First-principles data

formula & space group & system & method & remark & result & observed \\
\hline
tetragonal PbSnO2 & P4mm, tetragonal & +2.4% biaxial strain in the (001) plane & r²SCAN+rVV10 & - & volume 18.5 Å³ per atom & - \\
orthorhombic HfMoP2 & Imm2, orthorhombic & -0.8% uniaxial strain along [001] & GGA-PBE & - & density of states within about 0.2 eV of the Fermi level 0.192 states/eV per atom; mean Fermi velocity 2.974 10⁵ m/s; energy relative to the unstrained cell 0.636 meV/atom; uniaxial stress, positive in tension -1.539 GPa & - \\
monoclinic ordered Ge0.5Si2.5N4 & Pm, monoclinic & - & MACE-MPA-0 (machine-learned potential) & - & volume 10.9 Å³ per atom & - \\
Sn2S3Se & P3m1 & +2.25% shear strain between [11-20] and [1-100] & r²SCAN+rVV10 & - & computed band gap 0.71 eV & - \\
cubic NaSrIn3P4 & P-43m, cubic & - & r²SCAN+rVV10 & - & hole mass (harmonic mean over directions) 0.266 m_e & - \\
tetragonal Ni & I4/mmm, tetragonal & - & GGA-PBE & - & volume 10.9 Å³ per atom & Ni (Fm-3m): volume 10.94 Å³/atom (diffraction) \\
trigonal Mo2Rh3 & P-3m1, trigonal & - & r²SCAN & - & density 11.35 g/cm³; mean distance to the nearest neighbour 2.682 Å; lattice constant a 2.730 Å; lattice constant c 22.70 Å; mean distance from the Rh site to its 12 nearest neighbours 2.712 Å & - \\
orthorhombic ordered Ga0.25Al0.75 & Cmmm, orthorhombic & - & PET-OMat-S (machine-learned potential) & without LO-TO splitting & highest zone-center phonon frequency 311 cm⁻¹ & - \\
orthorhombic InHgO & Cmme, orthorhombic & at 9 GPa & GGA-PBEsol & - & computed band gap 0.00 eV & - \\
monoclinic ordered RuCl1.5Br1.5 & Pm, monoclinic & +0.5% biaxial strain in the (001) plane & r²SCAN+D3(BJ)-ATM & doubtful & density of states within about 0.4 eV of the Fermi level 0.563 states/eV per atom & - \\
MgSn3Cd2O6 & P4mm & at 4.5 GPa & LDA & - & computed smallest direct gap 0.829 eV & - \\
trigonal Mn2PBr & P3m1, trigonal & - & LDA & doubtful: the cell isn't fully relaxed & density of states at the Fermi level 0.885 states/eV per atom; mean Fermi velocity 1.369 10⁵ m/s; spin polarisation near the Fermi level 65.55 %; largest spin moment on one atom 0.809 μB & - \\
rhombohedral ordered RuGe0.75Si0.25 & R3, rhombohedral & - & GGA-PBEsol & - & formation energy -0.40 eV per atom & - \\
full-Heusler Fe2CoGa & Fm-3m, cubic & - & GGA-PBE & - & formation energy -0.05 eV per atom & - \\
tetragonal Ga2InC2 & I4/mmm, tetragonal & - & GGA-PBEsol & - & density of states within about 0.2 eV of the Fermi level 0.433 states/eV per atom & - \\
wurtzite ZnS & P63mc & -3.6% biaxial strain in the (11-20) plane & HSE06@PBE & - & computed smallest direct gap 3.350 eV & unstrained ZnS (2H, P63mc): band gap 3.91 eV (2 K, gap at Gamma) \\